First-principles data

Sn3SiC4 (space group Amm2), Imm2 ordering by HSE06 -> calculated E_gap 1.62 eV
FeAsS (space group P21/c), -0.75% biaxial strain in the (001) plane by HSE06 (remark: doubtful: differences from other cells or methods may come from unequal k-meshes, smearings or other settings) -> calculated E_gap 1.46 eV [experiment: unstrained FeAsS (P21/c): band gap 0.78 eV]
Sn2GeC (space group P3m1) by LDA -> min. optical phonon freq. at Γ (imag. as negative) 42.79 cm-1
GaTlPAs (space group Pmm2), -1.5% biaxial strain parallel to (001) by PBEsol -> min. optical phonon freq. at Γ (imag. as negative) 45.48 cm-1
GaIn2AsSb2 (space group P3m1) by LDA (remark: doubtful) -> second-order elastic constant C44 24.35 GPa, Hill-averaged Poisson ratio 0.289, estimated Vickers hardness (empirical correlation) 3.901 GPa, polycrystalline P-wave velocity 3.893 km/s, isotropic aggregate V_S 2.119 km/s, θ_D^el 227.2 K
MnIr (space group P4/mmm), +3% strain applied along the [110] axis by LDA -> V/N 12.3 Å³/atom [experiment: unstrained MnIr (P4/mmm): volume 13.53 Å³/atom (diffraction)]
Mn2HfSr3O9 (space group P4mm), -0.75% biaxial strain parallel to (001) by HSE06 -> net magnetic moment μ 0.00 μ_B/atom
ZnCdMgO3 (space group P21), +3% biaxial strain parallel to (001) by HSE06@PBE -> calculated E_gap 2.41 eV